| crystal | symmetry | system | method | volume [Å³/atom] | experimental value |
|---|---|---|---|---|---|
| pyrite-type GeN2 | Pa-3 | +0.5% equibiaxial strain in (001) | PET-OMAD-S (machine-learned potential) | 8.6 | - |
| rhombohedral Be2Zn3Se2Te3 | R3m | - | PBEsol | 23.5 | - |
| rhombohedral Mo2V2C3 | R3m | - | PBEsol | 10.3 | - |
| triclinic C4H5N3O2 | P1 | - | r²SCAN+rVV10 | 9.1 | volume 9.69 Å³/atom (105 K, diffraction) |
| monoclinic Pd3PtNi6 | Pm | ordering with Pm symmetry, 54% of pairs unlike | r²SCAN | 12.6 | - |
| Ba2LaRuO6 | R-3 | - | PBEsol | 15.4 | Ba2LaRuO6 (P-1): volume 15.59 Å³/atom (diffraction) |
| triclinic Zn5HgS6 | P1 | - | PBEsol | 18.2 | - |
| Sn6GeSi5 | P3m1 | - | GFN1-xTB (tight binding) | 27.6 | - |
| tetragonal Ga2AsBi | I-42d | - | MACE-MPA-0 (machine-learned potential) | 28.1 | - |
| triclinic C5H7N11O6 | P-1 | pressure: 4 GPa | PET-OMAD-S+D3(BJ) (machine-learned potential) | 8.3 | C5H7N11O6 (P-1) at ambient pressure: volume 9.97 Å³/atom (150 K, diffraction) |
| orthorhombic Ir4Ni5Pt | Amm2 | - | PET-OMat-S (machine-learned potential) | 12.9 | - |
| orthorhombic MgHg4Zn2Te7 | Imm2 | - | SevenNet-l3i5+D3(BJ) (machine-learned potential) | 32.8 | - |
| monoclinic Na2AuGaF6 | C2/m | - | PBEsol | 14.6 | - |
| 3R-AgAlO2 | - | under uniaxial strain of -0.8% in the [1-100] direction | MACE-MPA-0 (machine-learned potential) | 11.5 | unstrained AgAlO2 (P63/mmc): volume 11.09 Å³/atom (diffraction) |
| tetragonal USn3 | P4/mmm | +4.5% equibiaxial strain in (110) | LDA | 24.5 | unstrained USn3 (Pm-3m): volume 24.49 Å³/atom (diffraction) |
| SrAuS2 | C2/m | - | HSE06 | 24.9 | - |